DFT results

Within PET-MAD-S 1.6 (machine-learned potential), ZrNbC (R3m) (remark: without LO-TO splitting) is found to have a highest optical phonon frequency at Γ of 580 cm^-1.
2H-silver was studied in r²SCAN, where its electron-phonon resistivity at 300 K equals 1.9 micro-ohm cm. Experiment gives Ag (Fm-3m) a resistivity of 1.59 μΩ cm (DC).
Within PBEsol, MgZn₂SSe₂ (I-4m2) is found to have a bulk modulus B0 of 63 GPa.
Within PBE, IrPtNiAl₃ (P4mm) is found to have an E_form of -0.82 eV/atom.
Within PBE, Ti₂NbRu₃ (P4/mmm) is found to have a density of states within about 0.2 eV of the Fermi energy of 0.591 states/eV per atom.
Within SevenNet-0 (machine-learned potential), NiCuAl₃ (P3m1) (remark: without LO-TO splitting) is found to have a highest optical phonon frequency at Γ of 325 cm^-1.
Within PBEsol, TiPd2 (I4/mmm) is found to have a D_calc of 9.678 g cm⁻³, a mean distance to the closest neighbouring atom of 2.653 angstrom, an a-axis lattice constant of 3.227 angstrom, a c lattice constant of 8.592 angstrom and a mean Pd-site bond distance (CN = 8) of 2.708 angstrom. Measurements on it find a = 3.24, c = 8.48 Å (MoSi2 type).
fcc platinum (at 20 GPa) was studied in EAM (force field), where its volume per atom equals 14.2 Å^3/atom. Experiment gives Pt (Fm-3m) at ambient pressure a volume of 15.08 Å³/atom (diffraction).